DFT results

Calculations on ordered Si0.5Ge0.25Sn0.25 (Fmm2) with LDA yield a calculated energy of the lowest unoccupied state relative to the highest occupied state of 0.000 eV. Calculations on a neutral Ir vacancy (next to 4 Ir and 8 Rh) in Ir-Rh compound Ir3Rh2 (I4/mmm) (supercell of 25 atoms, under rhodium-rich conditions) with MS-B86bl (remark: doubtful: it includes the strain energy of another functional's geometry) yield an E_f of 1.85 eV. Calculations on calcium nitride (Ca2N) (R-3m) with HSE12 yield an electronic DOS in a window of about ±0.4 eV centered on the Fermi energy of 0.203 states/eV per atom. With PBEsol+DMFT, we obtain for hafnium chromium phosphide (HfCrP) (P-62m) a highest long-lived on-site d-electron moment in the paramagnetic (PM) phase of 0.317 Bohr magnetons, a highest instantaneous on-site magnetic moment of the d electrons of 1.913 Bohr magnetons and a ratio of the quasiparticle effective mass to the band mass of 1.306. Calculations on the (10-10) surface of Ti6AuAs2 (P-62m) (18.2 Å film) with SOGGA yield a work function Φ of 3.96 eV. With HSE06, we obtain for the (11-20) face of niobium zinc tin carbide (Nb4ZnSnC2) (P-6m2) (6.3 Å thick film) (remark: doubtful: it includes the strain energy of another functional's geometry) a surface formation energy of 2.29 J/m^2. Calculations on V substituting for Ti (site 1 of 2) in Ti2AlC (R3m) (1 in 14) with PET-MAD-S 1.6 (machine-learned potential) yield an energy of substitution of 0.39 eV. Calculations on the (0 0 1) face of calcium zirconium phosphide (CaZrP) (P4/nmm) (7.7 Å thick film) with PBEsol (remark: doubtful) yield a work function Φ of 2.14 eV. Calculations on a neutral Si vacancy (site 1 of 3) in Zr2RhPt3Si4 (P-4m2) (40-atom cell) with r2SCAN yield an electronic DOS in a window of about ±0.4 eV centered on the Fermi energy of 0.325 states/eV per atom. With r2SCAN, we obtain for barium iridium silicide (BaIr4Si4) (I4/m) an electronic DOS in a window of about ±0.2 eV centered on the Fermi energy of 0.298 states/eV per atom. With PBEsol, we obtain for the (1 1 0) face of Ti-Ta-Nb compound Ti2TaNb8 (C2/m) (8.6 Å thick film) a work function Φ of 3.86 eV. As measured, undoped Si (Ia-3) has a band gap of 0.03 eV (far-infrared transmission). With HSE06, we obtain for Pb at a substitutional site in Si (Ia-3) (1 out of 64) (remark: doubtful) a calculated largest spacing between adjacent energy levels near the Fermi level of 0.222 eV and a calculated energy of the lowest unoccupied state relative to the highest occupied state of 0.222 eV. Calculations on In on the Pd site (site 2 of 2) in platinum palladium telluride (PtPd3Te8) (P-3m1) (1 out of 9) with PBEsol yield an electronic DOS in a window of about ±0.4 eV centered on the Fermi energy of 0.440 states/eV per atom. With PBEsol, we obtain for a neutral Pt vacancy (14-fold site) in platinum nickel germanide (Pt3Ni4Ge4) (P3m1) (33-atom cell, μ_i = μ_i(pure element)) an E_f of 0.89 eV. With r2SCAN, we obtain for Cd3Zn3Te4Se2 (Cm) a cell volume per atom of 29.7 Å³ per atom. Calculations on the (1 0 0) face of hafnium tantalum silicide (Hf2TaSi2) (P4/mbm) (10.2 Å thick film) with HSE06 yield an electronic DOS in a window of about ±0.2 eV centered on the Fermi energy of 0.500 states/eV per atom. With optPBE-vdW, we obtain for Sc6As2S (C2/m) an electronic DOS in a window of about ±0.2 eV centered on the Fermi energy of 1.026 states/eV per atom. Calculations on a neutral K-on-Cs antisite in cesium potassium cadmium fluoride (CsK2CdF5) (Immm) (36-atom cell, μ_i = μ_i(pure element)) with r2SCAN+D3(BJ)-ATM yield an E_f of 0.35 eV. With rMS-RPBEl, we obtain for CuAu23Si4 (I4/mmm) an electronic DOS in a window of about ±0.4 eV centered on the Fermi energy of 0.314 states/eV per atom. Calculations on Fe substituting for Cu (site 3 of 4) in HfZrCu6 (Pmm2) (1 in 24) with optB88-vdW yield an electronic DOS in a window of about ±0.4 eV centered on the Fermi energy of 0.528 states/eV per atom. With r2SCAN, we obtain for Bi on the Zn site (site 2 of 3) in zinc molybdenum oxide (Zn3Mo2O9) (P21/m) (1 out of 6) (remark: doubtful: differences from other cells or methods may come from unequal k-meshes, smearings or other settings) a highest spin moment of any atom of 0.174 Bohr magnetons. With PBEsol, we obtain for the Ca-Pd-Bi compound Ca2Pd2Bi (P4/mbm) an electronic DOS in a window of about ±0.2 eV centered on the Fermi energy of 0.429 states/eV per atom, a Hill shear modulus of 24.85 GPa, a Young's modulus E in the Hill approximation of 66.04 GPa, an elastic stiffness constant C11 of 96.46 GPa, an elastic stiffness constant C12 of 51.76 GPa and an elastic stiffness constant C13 of 53.31 GPa. Calculations on Al on the Ge site (site 3 of 3) in ordered RhGe0.75Si0.25 (Pm) (1 out of 12) with PBEsol yield an energy of substitution of -0.26 eV. With HSE06, we obtain for a neutral In-on-Co antisite in LaCoIn5 (P4/mmm) (28-atom cell, from the pure elements) (remark: doubtful: it includes the strain energy of another functional's geometry) an E_f of 0.31 eV.